At the mBEEF level, ScNbO4 (I41/a) shows a mean electron effective mass of 1.95 m_e.

At the PBEsol level, MnAu2Ga (Fm-3m) (+2.4% uniaxial strain along [110]) shows a density of states within about 0.2 eV of the Fermi level of 0.400 states/eV per atom, a mean Fermi velocity of 7.775 10⁵ m/s, a spin polarisation near the Fermi level of -17.48 % and a largest spin moment on one atom of 3.843 μB.

According to r²SCAN+SOC, NbAu (Pmma) has a formation energy of -0.18 eV/atom.

According to LDA, TiZn2 (P-62m) (remark: doubtful: the average over energy may be far from the value at the Fermi level itself, and can even change the other way) has a density of states within about 0.2 eV of the Fermi level of 0.654 states/eV per atom.

At the Stillinger-Weber (force field) level, HgZn3Se4 (P-43m) shows a volume of 24.0 Å³/atom.

At the vdW-DF3-opt1 level, ScAgS2 (C2) shows a volume of 19.1 Å³/atom.

At the LDA level, Ti5Si (Cmmm) (remark: doubtful: it relaxed to a cell whose proportions differ from the given one's by over 8%) shows a volume of 15.1 Å³/atom.

At the r2SCAN level, half-Heusler TiPtGe (F-43m) (-1.6% biaxial strain in the (001) plane) shows a density of 10.07 g/cm³, a mean distance to the nearest neighbour of 2.567 Å, a shortest distance from Pt to its first shell of neighbours of 2.567 Å, a longest distance from Pt to its first shell of neighbours of 2.567 Å and a strain normal to the (001) plane of 2.018 %.

According to LDA, wurtzite AlN (P63mc) (-2.4% biaxial strain in the (11-20) plane) has a calculated smallest direct gap of 4.623 eV. In the lab, unstrained AlN (hexagonal, P63mc) shows a band gap of 6.0 eV.

According to optB88-vdW, Cr3WSb8 (P422) (-2.4% biaxial strain in the (110) plane) has a net magnetic moment of 0.65 μB/atom.

According to WC, β-Ga2O3 (-1% uniaxial strain along [010]) has a calculated band gap of 2.02 eV. When unstrained Ga2O3 (C2/m) is measured, the band gap is 4.8 eV (approximate).

According to r²SCAN+D3(BJ), Li2H4O2BrI (Pmm2) (-0.5% uniaxial strain along [001]) has a static dielectric constant of 11.9.

At the PET-MAD-S 1.6+D3(BJ) (machine-learned potential) level, Sc2Te3 (P-3m1) shows a volume of 30.2 Å³/atom. In experiments on Sc2Te3 (Fddd), the volume is 29.41 Å³/atom (298 K, diffraction).

According to PBEsol, K2BaSrI6 (R3) (-1.5% biaxial strain in the (0001) plane) has a volume of 48.1 Å³/atom.

According to rev-vdW-DF2, ScInN2 (I41/amd) (+1.5% biaxial strain in the (001) plane) has a volume of 12.3 Å³/atom.

According to PBEsol, Ba2Sr2Ti2Te7Se (P1) has a mean electron effective mass of 1.05 m_e.